Computed values

PBE predicts that GaIn5N6 in P3m1 ((11-20)-plane biaxial strain: +1.5%) has a lattice strain perpendicular to the (11-20) planes of -1.174 %.
SevenNet-0 (machine-learned potential) gives Rb4Pd3Ni3S8 in C2 a lowest ω_opt(Γ) (< 0 if imaginary) of 13.63 cm^-1.
PBEsol predicts that AgIn2Sn2 in I4/mmm (ε_[110] = +1%, uniaxial) has a calculated electronic band gap of 0.0 eV.
PBEsol gives Ba3Si4 in P42/mnm (+1.5% biaxial strain in the (110) plane) an elastic strain energy of 2.735 meV/atom and an avg. in-plane stress (+ = tension) of 1.037 GPa.
PBEsol gives AlIn2N6Sc3 in P31m (at the lattice parameters of Ga3AlIn2N6) a calculated minimum direct energy gap of 2.347 eV.
CHGNet 0.3.0 (machine-learned potential) predicts that LaRu3Si2 in P6/mmm (remark: without LO-TO splitting) has a top zone-centre optical mode of 334 cm^-1.
SevenNet-0 (machine-learned potential) gives Al2O6SrZr in P4/mmm (P = 3 GPa) a V/N of 10 Å3/atom.
PBEsol predicts that ordered Hf0.25Zr0.75O2 in P-42m ((001)-plane biaxial strain: +2%) has a V/N of 11 Å3/atom.
r2SCAN gives MoN3TaW in R3 ((0001)-plane biaxial strain: +4.5%) a calculated electronic band gap of 0.0 eV.
LDA (VWN) predicts that MoO6Ta3 in R3 has a density of states within about 0.2 eV of the Fermi energy of 0.564 states/eV per atom.
PBE predicts that Ga2CS in P3m1 (remark: doubtful) has a V/N of 17 Å3/atom.
MS2 gives an atomically thin sheet of BiSbSe3 an electron affinity (EA) of 4.9 eV.
PET-OMAD-S (machine-learned potential) gives Tl-2201 (Ba2CuO6Tl2) in I4/mmm (ε_[001] = -0.5%, uniaxial) an elastic strain energy of 0.108 meV/atom and a uniaxial normal stress (compression negative) of -0.449 GPa.
WC gives AgCu2Pd3Sn2 in Pm ((001)-plane biaxial strain: +1.6%) a density of states within about 0.2 eV of the Fermi energy of 0.401 states/eV per atom, an elastic strain energy of 4.121 meV/atom and an avg. in-plane stress (+ = tension) of 2.528 GPa.
MEAM (force field) gives MnFe in P4/mmm (-3% biaxial strain in the (100) plane) (remark: without LO-TO splitting) a top zone-centre optical mode of 222 cm^-1.
B3LYP gives AlVO4 in I41/a a calculated electronic band gap of 3.6 eV.
PET-OMat-S (machine-learned potential) gives AlGaAsN in I212121 a bulk modulus B_0 of 101 GPa.
PBEsol gives AlGaIn2S6 in R3 (R3 ordering, 12% unlike pairs) a density ρ of 4.375 g/cm3, a mean nearest-neighbour (NN) spacing of 2.442 Å, a cell parameter a of 6.325 Å and a unit-cell parameter c of 34.09 Å.
PBE gives WReO6 in P4/mmm a density ρ of 7.049 g/cm3, a mean nearest-neighbour (NN) spacing of 1.890 Å, a cell parameter a of 3.800 Å, a unit-cell parameter c of 7.603 Å and a Re-site bond length averaged over the 6 nearest neighbours of 1.891 Å.
Experiment gives unstrained O2Si (P6222) a volume of 13.23 Å³/atom (diffraction). PBE predicts that high quartz (O2Si) ((11-20)-plane biaxial strain: -2%) has a V/N of 14 Å3/atom.
PBE+D3(BJ) predicts that 1T-Se2Ta has a formation energy of -0.8 eV/atom.
Measurements on unstrained LiNbO3 (R-3c) find a volume of 10.29 Å³/atom (diffraction). SevenNet-0 (machine-learned potential) predicts that paraelectric LiNbO3 ((0001)-plane biaxial strain: +1%) has a V/N of 11 Å3/atom.
HSE06@PBE gives BiLi6Sb in R-3m ((0001)-plane biaxial strain: -0.5%) a calculated minimum direct energy gap of 1.709 eV.
HSE06 predicts that S in P3121 has a calculated minimum direct energy gap of 2.824 eV.